According to HSE06, BaAg2SnS2Se2 [C2] (+2% biaxial strain in the (001) plane) has a volume per atom of 28 Å3/atom.
At the PBEsol level, cubic RuTe2 (ruthenium ditelluride) [Pa-3] (at p = 3 GPa) (remark: without LO-TO splitting) shows a highest phonon wavenumber at q = 0 (without LO–TO splitting) of 247 1/cm. When RuTe2 (Pa-3) at ambient pressure is measured, the highest zone-centre phonon is 247 cm⁻¹ (single crystal, 80 K, far-infrared reflectance peak).
According to PET-OMat-S (machine-learned potential), tetragonal BaCu2Bi2 [P4/nmm] has an E_f of -0.3 eV/atom.
According to r2SCAN, tetragonal Cd2AgGaTe4 [I-42m] (constrained to the Mg2AgGaTe4 lattice) has an average nearest-neighbor distance ⟨d_NN⟩ of 2.692 Å and a Cd-site bond length averaged over the 4 nearest neighbours of 2.811 Å.
At the PBEsol+DMFT level, orthorhombic ordered TaW0.5Mo0.5P2 [Amm2] shows a largest local d moment surviving at long times in the paramagnet of 0.109 μB, a largest instantaneous d-shell magnetic moment of 1.728 μB and a m*/m_band of 1.038.
At the HSE06 level, MnP-type PdSi [Pnma] (-3.6% uniaxial strain along [001], other dimensions held) shows a calculated band-gap energy of 0.0 eV. In the lab, unstrained PdSi (B31, Pnma) shows a band gap of 0 eV (a metal, no gap).
According to HSE06, Ag3AuTeSe [R3] (-1.6% biaxial strain in the (0001) plane) (remark: without LO-TO splitting) has a highest phonon wavenumber at q = 0 (without LO–TO splitting) of 196 1/cm.
At the GFN1-xTB (tight binding) level, γ-copper(I) bromide [F-43m] (at p = 0.5 GPa) shows a volume per atom of 24 Å3/atom. In the lab, CuBr (F-43m) at ambient pressure shows a volume of 23.03 Å³/atom (diffraction).